First-principles data

compound & symmetry & case & lab value & theory & remark & result \\
\hline
body-centered cubic Mo & - & - & longitudinal speed of sound 6.29 km/s (293 K), transverse speed of sound 3.4 km/s (293 K), Debye temperature 474 K (from the elastic constants, on a single crystal) & PET-OMAD-S (machine-learned potential) & - & longitudinal wave speed cL in a polycrystal 6.060 km/s; transverse elastic wave velocity in the polycrystal 2.981 km/s; Debye characteristic temperature from elastic data 401.1 K \\
AlB2As2Sb & No. 156 & - & - & HISS & - & computed band gap Eg 1.29 eV \\
monoclinic wolframite-type CuWO4 & P2/c & +2% biaxial strain in the (010) plane & unstrained CuWO4 (P-1): ordered moment 0.67 μB (for Cu) & vdW-DF-cx & not the ground state; doubtful: the run may have ended in a false, metastable or unconverged electronic or spin state & electronic density of states near the Fermi level (within about 0.4 eV) 0.416 states/eV per atom; maximum atom-resolved spin moment 0.000 μB \\
YClBr2 & No. 12 & biaxially strained by +2.25% in the (001) plane & - & r²SCAN+D3(BJ) & - & strain energy per atom 4.029 meV/atom; ⟨σ∥⟩ (tension positive) 0.823 GPa \\
In2Al3PAs4 & No. 119 & external pressure of 2 GPa & - & PBEsol+D3(BJ) & - & volume per atom 23.0 Å3/atom \\
MgTaRh2 & No. 123 & - & - & DFT (LDA) & - & volume per atom 14.9 Å3/atom \\
Ge2Si7C & R3m & - & - & optB86b-vdW & - & electronic density of states near the Fermi level (within about 0.2 eV) 0.075 states/eV per atom \\
K2MgZnF6 & No. 225 & - & - & M08-HX & - & computed band gap Eg 12.13 eV \\